Computed values

1. (100)-oriented La2Ni2Ga3Al surface (Cmmm), 6.4 Å film: GGA-PBE WF 3.64 eV
2. Li8In4AlGaAs2 (C2/m): GGA-PBEsol ΔHf -0.31 eV atom⁻¹
3. Sc2InGaSi4O14 (C2): vdW-DF2 (remark: doubtful: it includes the strain energy of another functional's geometry) ΔHf -2.79 eV atom⁻¹
4. (100)-oriented ZrSi2-type hafnium disilicide surface, 9.1 Å film: GGA-PBEsol surface formation energy 2.14 J/m2
5. rock-salt zinc oxide: GGA-PBE cell volume per atom 10.2 Å³ per atom; vs measured: ZnO (P63mc): volume = 11.90 Å³/atom (293 K, diffraction)
6. ScIn4GaN6 (C2/m), neutral N vacancy defect (next to 1 Ga, 3 In and 2 Sc), 24-atom cell: GGA-PBEsol average outward movement of the atoms coordinating the defect site 0.013 Å, maximum host-atom displacement 0.125 Å
7. MgZn2Te3 (P3m1), neutral Te vacancy defect (next to 1 Mg and 3 Zn), 24-atom cell: GGA-PBEsol average outward movement of the atoms coordinating the defect site -0.101 Å, maximum host-atom displacement 0.965 Å
8. (10-10)-oriented Ti2CO surface (R-3m), 4.3 Å film: GGA-PBEsol mean NN distance 1.979 Å, extent of the slab's atomic coordinates along the surface normal 4.330 Å, closest atom–atom distance 1.894 Å
9. 1T-platinum diselenide, nanosheet, 5 layers: PBE+D3(BJ) WF 4.73 eV
10. titanium dioxide (TiO2) (P3_221), (10-11) slab, 3.9 Å film: r2SCAN+rVV10 calculated Eg 3.05 eV; vs measured: bulk TiO2 (phase not stated): band gap = 3.0 eV (bulk)
11. BiSbSeTe2, nanosheet: SevenNet-l3i5 (machine-learned potential) ΔHf -0.25 eV atom⁻¹
12. zinc-blende GaSb (F-43m), Sn substituting for Ga, 1 in 16: GGA-PBEsol (remark: doubtful) substitution energy E_sub 0.51 eV